DFT results

ZrMoSn$_{2}$S$_{8}$ in C2/m was studied in DFT-LDA (remark: doubtful: it includes the strain energy of another functional's geometry), where its formation energy equals -0.76 eV per atom.
Within vdW-DF3-opt1, CdTe in R3m is found to have a volume of 34.8 Å³ per atom. When CdTe (F-43m) is measured, the volume is 34.01 Å³/atom (diffraction).
Within rVV10, TiOBr in Pmmn is found to have a volume of 18.3 Å³ per atom. Measurements on it find a volume of 18.77 Å³/atom (diffraction).
In$_{4}$AuSb$_{5}$ in R-3m was studied in hybrid DFT (HSE06), where its calculated band gap equals 0.00 eV.
Within HSE06+D3(BJ), Zr3Ti2Se10 in C2/m is found to have a calculated smallest direct gap of 0.637 eV.
Sc$_{2}$Ga$_{3}$ in Immm was studied in DFT (r2SCAN), where its formation energy equals -0.59 eV per atom.
SrCo$_{2}$Mn$_{2}$O$_{8}$ in R-3 was studied in DFT (r2SCAN), where its net magnetic moment equals 0.00 μB per atom.
Within DFT (PBEsol), KF$_{2}$H in R-3m is found to have a lowest optical phonon at the zone centre (negative if imaginary) of 132.1 cm⁻¹, a mean electronic relative permittivity of 1.717, a long-wavelength refractive index (mean over directions) of 1.310 and a birefringence (extraordinary less ordinary index) of 0.046. Experiment gives KF2H (I4/mcm) a refractive index of 1.352 (at 589 nm, middle principal value).
Within HSE03, Hf3Cr2In3 in Immm (remark: not the ground state) is found to have a volume of 20.3 Å³ per atom.
Within vdW-DF2, Nb$_{2}$V$_{2}$C$_{3}$N in R-3m is found to have a formation energy of -0.58 eV per atom.
Ca$_{2}$SnGeO$_{6}$ in I4/m (in the unit cell of Ca$_{2}$TiGeO$_{6}$) was studied in hybrid DFT (HSE06), where its calculated band gap equals 4.72 eV.
MgBe3Se4 in P-43m (-1.5% biaxial strain in the (001) plane) was studied in hybrid DFT (HSE06), where its volume equals 18.9 Å³ per atom.